DFT results

Crystal	Symmetry	Case	Functional	Result	experiment
GeSc₂Se₂Te₂	-	nanosheet, 2L, parallel, top-layer Se over bottom-layer Ge	rev-vdW-DF2	lattice constant a 3.967 Å; mean distance to the nearest neighbour 2.721 Å; height between the outermost atoms 24.85 Å; spacing of the two layers' centres 14.03 Å	-
CdSiSeTe₂	-	nanosheet, 2L, parallel, top-layer Te over bottom-layer Si	rev-vdW-DF2	lattice constant a 3.819 Å; mean distance to the nearest neighbour 2.779 Å; height between the outermost atoms 17.26 Å; spacing of the two layers' centres 10.36 Å	-
orthorhombic YTlOSe	Pmm2	-	GGA-PBE	lattice constant a 3.818 Å; lattice constant b 4.628 Å; lattice constant c 6.710 Å; density 5.438 g/cm³; mean distance to the nearest neighbour 2.503 Å; mean distance from Tl to its 4 nearest neighbours 2.991 Å	-
Cr2S2Se	-	sheet, two layers, parallel, S over a deeper S	PBE+D3(BJ)	lattice constant a 3.403 Å; mean distance to the nearest neighbour 2.247 Å; height between the outermost atoms 16.17 Å; spacing of the two layers' centres 9.457 Å	-
TiSSe	-	nanosheet, 180°-twisted bilayer, S-on-Se stacking	PBE+D3(BJ)	lattice constant a 3.423 Å; mean distance to the nearest neighbour 2.453 Å; height between the outermost atoms 9.325 Å; spacing of the two layers' centres 6.328 Å	-
double perovskite Ba₂MnWO₆	-	-	GGA-PBEsol	lattice constant a 8.176 Å; density 7.407 g/cm³; mean distance to the nearest neighbour 2.149 Å; mean distance from Ba to its 12 nearest neighbours 2.893 Å	a = 8.187 Å (cubic double perovskite, 2 K, neutron powder diffraction)
MgCu2Sn	P63/mmc	-	GGA-PBE	lattice constant a 4.495 Å; lattice constant c 7.757 Å; density 6.610 g/cm³; mean distance to the nearest neighbour 2.568 Å; mean distance from Sn to its 14 nearest neighbours 2.998 Å	-
HfSeTe	-	nanosheet, bilayer, parallel stacking, Te over Te	PBE+D3(BJ)	lattice constant a 3.804 Å; mean distance to the nearest neighbour 2.735 Å; height between the outermost atoms 9.768 Å; spacing of the two layers' centres 6.394 Å	-